Computed values

dysprosium oxychloride (Cmme); GGA-PBE; maximum local spin moment 4.804 μ_B; vs lab value: DyOCl (tetragonal PbFCl-type, P4/nmm): ordered moment 10.1 μB (for Dy, 3.5 K, powder neutron diffraction)
Ni2Ga6B4O17 (Cm); PBE+U; maximum local spin moment 1.800 μ_B
CuFeAsO4 (Pnma); r²SCAN; maximum local spin moment 3.640 μ_B
KNaNiF5 (C2/m); r²SCAN; maximum local spin moment 2.160 μ_B
MnPO4 (Pnma); r²SCAN; maximum local spin moment 3.780 μ_B
NiBr2, sheet, +2% uniaxial strain in its plane, at right angles to a shortest lattice vector; GGA-PBE; maximum local spin moment 1.417 μ_B; ΔE vs. the undeformed cell 1.779 meV/atom; 2D uniaxial stress σ (positive in tension) 0.844 N/m
VCuI2F (P2/m), on the lattice of VCuBr2F; LDA; maximum local spin moment 2.664 μ_B
NaLiMnO3 (Fdd2); PBE+U; maximum local spin moment 3.210 μ_B
calcium manganite (P6_3/mmc); PW91 (remark: not the ground state); maximum local spin moment 2.611 μ_B; vs lab value: CaMnO3 (perovskite, Pnma): ordered moment 2.7 μB (for Mn, 97% of Mn as Mn4+)
Sr3Mn2O8 (R-3m), in the Ba3Mn2O8 lattice; SCAN; maximum local spin moment 1.638 μ_B
stannite-type CFTSe; r2SCAN+rVV10; maximum local spin moment 3.278 μ_B
NbV (Pm-3m); GGA-PBE (remark: doubtful); maximum local spin moment 0.235 μ_B
LiFeF3 (Cmc2_1); LDA; maximum local spin moment 3.542 μ_B
CdHgV4O8 (F-43m); LDA (remark: not the ground state); maximum local spin moment 1.666 μ_B
YNi2Si (P6_3/mmc); GGA-PBE; maximum local spin moment 0.000 μ_B
Ba2FeSnO6 (P4/mmm), -2.25% uniaxial strain along [001]; GGA-PBEsol; maximum local spin moment 2.875 μ_B; ΔE vs. the undeformed cell 5.238 meV/atom; applied uniaxial stress (σ > 0 for tension) -5.690 GPa
TiBiFe2O6 (R3), under 12 GPa; HSE06; maximum local spin moment 4.100 μ_B
nickel tungstate (P2/c), under uniaxial strain of +3% in the [100] direction; B3LYP (remark: not the ground state); maximum local spin moment 1.691 μ_B; vs lab value: NiWO4 (P2/c): ordered moment 2.25 μB (for Ni, by neutron diffraction, on a single crystal)
alpha-quartz-type ferric phosphate, -1.5% (11-20) biaxial strain, out-of-plane dimension fixed; GGA-PBEsol (remark: not the ground state); maximum local spin moment 3.960 μ_B; ΔE vs. the undeformed cell 1.723 meV/atom; mean in-plane stress (negative in compression) -0.874 GPa; vs lab value: FePO4 (Pnma): ordered moment 4.15 μB (for Fe, at 2 K, by neutron diffraction, on a powder)
H4CuO2Cl2 (C2/m); HSE03 (remark: not the ground state); maximum local spin moment 0.729 μ_B
NaZnVO4 (Cmcm); r²SCAN; maximum local spin moment 0.000 μ_B
manganese selenide (P6_3/mmc); GGA-PBE; maximum local spin moment 3.938 μ_B
silver chromium disulfide (R-3m); GGA-PBE; maximum local spin moment 2.761 μ_B; vs lab value: AgCrS2 (R3m): ordered moment 2.66 μB (for Cr, at 1.5 K, by neutron diffraction, on a powder)
Cd2MnO4 (Fmmm), under 5 GPa; GGA-PBEsol; maximum local spin moment 2.469 μ_B